Computed values

Calculations on orthorhombic BeCd2Te3 (Cmc21) with r2SCAN meta-GGA yield a V/N of 30.4 Å^3/atom.

In experiments on unstrained Ag (Fm-3m), the band gap is 0 eV (a metal, no gap). Calculations on Ag (-0.75% (110) biaxial strain) with DFT (PBEsol) yield a calculated band gap of 0.00 eV.

With HSE06 hybrid DFT, we obtain for orthorhombic ordered Ba0.25Sr0.75Se0.25Te0.75 (Amm2) (+1% (010) biaxial strain) a maximum distance from Ba to its first-shell neighbors of 3.494 Å and a strain perpendicular to the (010) plane of -0.302 %.

With rVV10, we obtain for orthorhombic GeH3Cl (Cmc21) (same cell size and shape as SiH3Cl) (remark: doubtful) a hole effective mass (harmonic mean over directions) of 1.228 m0.